Calculated properties

As measured, PbS (Fm-3m) has a volume of 25.86 Å³/atom (120 K, diffraction).
Q: What does r²SCAN give for galena (PbS) in Fm-3m?
A: The V/N is 26.4 Å^3/atom.